At the vdW-DF2 level, orthorhombic Zr3NiO (Cmcm) shows an atomic volume of 17 Å³/atom. At the HSE06 level, BaMgAu2 (R-3m) shows a formation enthalpy of -0.6 eV/atom. According to r²SCAN+D3(BJ), hexagonal phosphorus trichloride (PCl3) (P6_3) has a formation enthalpy of -0.8 eV/atom. According to PBEsol, tetragonal Mg2AgGaTe4 (I-42m) (ε_[001] = +4.5%, uniaxial) has a strain-induced change in total energy of 5.278 meV per atom and a uniaxial stress (tension positive) of 1.271 GPa. According to PBEsol, orthorhombic KInS (Cmcm) has a calculated band gap of 0.0 eV. According to HSE06, hexagonal Mo2BP (P6_3/mmc) has an atomic volume of 13 Å³/atom. At the PET-OMat-S (machine-learned potential) level, monoclinic InAlGa2PSb3 (Cm) shows a formation enthalpy of -0.2 eV/atom. Measurements on unstrained AgAlO2 (P63/mmc) find a volume of 11.09 Å³/atom (diffraction). At the PET-OMAD-S+D3(BJ) (machine-learned potential) level, hexagonal silver aluminate (AgAlO2) (P6_3/mmc) (ε_[1-100] = +1.5%, uniaxial) shows an atomic volume of 11 Å³/atom. According to LDA+SOC, tetragonal Mo4WRu3 (I4/mmm) (remark: doubtful: it includes the strain energy of another functional's geometry) has a formation enthalpy of 0.3 eV/atom. According to M08-HX, rhombohedral Ga4PAs2Sb (R3m) (lattice parameters set to In4PAs2Sb values) has a calculated lowest direct bandgap of 1.391 eV. According to PBEsol, orthorhombic PbSi4C (Imm2) (ε_[010] = -1.2%, uniaxial) has an atomic volume of 19 Å³/atom. According to r²SCAN, orthorhombic ordered WSi0.75Ge1.25 (Imm2) (at p = 10 GPa) has a longest Ge–neighbour distance in the first coordination sphere of 2.704 Å and a relative volume change of -4.330 %. According to r²SCAN, TiRh2Ge2 (I4/mmm) (+1% biaxial strain in the (001) plane) has a D(E) averaged from about 0.2 eV below to about 0.2 eV above EF of 0.568 states/eV per atom, a strain-induced change in total energy of 2.582 meV per atom and a mean in-plane stress σ∥ (positive = tensile) of 2.526 GPa. At the r²SCAN+SOC level, Sn2Pb3Si3 (Amm2) shows a formation enthalpy of 0.3 eV/atom. At the HISS level, cubic MgLaYAl (F-43m) (remark: without LO-TO splitting) shows a highest phonon wavenumber at q = 0 (without LO–TO splitting) of 225 cm^-1. At the r²SCAN level, tetragonal Cu2InGaTe4 (I-4) (remark: doubtful) shows an average high-frequency dielectric constant of 8.678 and a directionally averaged long-wavelength refractive index of 2.946.